ordered Mg0.5Hg0.5Se [P3m1] was studied in MN12-SX, where its computed direct band gap equals 0.947 eV.
Within OFR2, beta-cristobalite SiO2 [I-42d] (under biaxial strain of +1.5% in the (100) plane) is found to have a computed direct band gap of 5.760 eV. In experiments on unstrained SiO2 (P42/mnm), the optical gap is 8.75 eV (single crystal, 290 K, optical absorption threshold).
Within hybrid DFT (HSE06), Cu4TiTe4 [I-42m] (at 4 GPa) is found to have a computed direct band gap of 1.841 eV.
Within evGW0@PBEsol, beta-Li3Sb is found to have a computed direct band gap of 3.225 eV. Measurements on Li3Sb (Fm-3m) find a smallest direct gap of 3.1 eV (film, optical).
Within vdW-DF3-opt1, Mg2SbN3 [Cmc2_1] (at the lattice parameters of Mg2AsN3) is found to have a computed direct band gap of 1.770 eV.
AgCNS [C2/c] (at 12 GPa) was studied in MN15, where its computed direct band gap equals 4.934 eV.
ordered ZnS0.25Se0.75 [I-42m] was studied in hybrid DFT (HSE06), where its computed direct band gap equals 2.616 eV.
B2CSe [I-42d] was studied in GW (G₀W₀@HSE06), where its computed direct band gap equals 1.871 eV.
CaAgRhH6 [F-43m] (+1.5% [001] uniaxial strain, lateral dimensions fixed) was studied in vdW-DF2, where its computed direct band gap equals 3.072 eV.
LiK2BiCl6 [R3] (on the lattice of LiAg2BiCl6) was studied in DFT (PBEsol), where its computed direct band gap equals 3.989 eV.
Within B1WC, Ag2CdSiS4 [Pmn21] (-0.8% biaxial strain in the (010) plane) is found to have a computed direct band gap of 2.144 eV. When unstrained Ag2CdSiS4 (Pmn21) is measured, the band gap is 2.56 eV (powder, diffuse reflectance).
Within DFT (PBEsol), Zn2SnS2Se [P3m1] is found to have a computed direct band gap of 0.831 eV.
Ba3Y4O9 [R-3] was studied in evGW0@r2SCAN, where its computed direct band gap equals 4.990 eV. When Ba3Y4O9 (R3) is measured, the band gap is 5.59 eV (powder, diffuse reflectance).
Ba2AgAuO4 [C2/m] (sheared by +3.38% between the [100] and [001] axes) was studied in hybrid DFT (HSE06), where its computed direct band gap equals 2.314 eV, its E(ε) − E(0) equals 2.101 meV/atom and its shear stress τ equals 1.106 GPa.
Within BEEF-vdW, Ga2AlPAs2 [I-4m2] (+1.6% biaxial strain in the (001) plane) is found to have a computed direct band gap of 0.841 eV.
Within hybrid DFT (HSE06), CuAl2SbSe2 [I-4m2] is found to have a computed direct band gap of 1.132 eV.
Within AM05, CaGa2O4 [P2_1] is found to have a computed direct band gap of 3.171 eV.
Mg4Hg2Se4TeS [Cm] was studied in hybrid DFT (HSE06), where its computed direct band gap equals 1.386 eV.
Within BEEF-vdW, BaPdBi2O6 [R3] is found to have a computed direct band gap of 0.985 eV.
Within DFT-LDA, MgCa4O5 [I4/m] is found to have a computed direct band gap of 4.207 eV.
ordered AlAs0.5Sb0.5 [P-4m2] (-0.5% [110] uniaxial strain) was studied in DD-PBE0, where its computed direct band gap equals 1.128 eV.
MoTe2 [P63mc] was studied in mTASK, where its computed direct band gap equals 1.178 eV. When MoTe2 (P63/mmc) is measured, the smallest direct gap is 1.03 eV (room-temperature photoluminescence).
Within hybrid DFT (HSE06), ordered InAs0.25P0.25Sb0.5 [Cm] (sheared by +2.4% between the [010] and [100] axes) is found to have a computed direct band gap of 0.297 eV, an E(ε) − E(0) of 1.225 meV/atom and a shear stress τ of 0.537 GPa.
Within DD-RSH-CAM, tI16-B2CO is found to have a computed direct band gap of 5.791 eV.